First-principles data

compound & symmetry & case & measured & method & remark & result \\
\hline
orthorhombic Mg3ZnS2O2 & Cmmm, No. 65 & - & - & LDA (VWN) & doubtful: it includes the strain energy of another functional's geometry & mixing enthalpy with respect to Cmmm Mg3ZnO4 and Cmmm Mg3ZnS4 340.7 meV atom⁻¹ \\
cubic ordered Mg0.25Zn0.75O & Pm-3m, No. 221 & - & - & MACE-MPA-0 (machine-learned potential) & - & formation energy -1.79 eV/atom \\
GaAlAsSb & Cm & Hg substituting for Ga (next to 2 As and 2 Sb), 1 in 8 & - & GGA-PBE & - & a-axis lattice constant 15.80 Å; unit-cell edge length b 4.179 Å; lattice parameter c 7.370 Å; mean distance between the dopant and its 4 nearest neighbours 2.725 Å; relative change in volume per atom 0.899 % \\
rhombohedral ordered Sc0.5Al0.5N & R-3m, No. 166 & neutral Vac_Sc, 28 atoms/cell & - & GGA-PBEsol & - & average outward displacement of the defect's nearest neighbors 0.085 Å; largest displacement magnitude among host-lattice atoms 0.090 Å \\
ZnPS3 & C2/m & sheet, 2 layers & - & HSE & - & ionization potential (IP) 6.74 eV \\
marcasite iron(II) disulfide & - & - & volume 13.61 Å³/atom (diffraction) & PET-OMat-S (machine-learned potential) & - & atomic volume 13.6 A^3/atom \\
tetragonal thallium hexachlorostannate (Tl2SnCl6) & I4/mmm, No. 139 & - & - & r2SCAN+rVV10 & - & conduction-band effective mass 0.43 m_0 \\
α-VSO5 & - & neutral Va_O (1-fold site), 28 atoms/cell & - & r²SCAN & - & cell spin magnetic moment 6 μ_B \\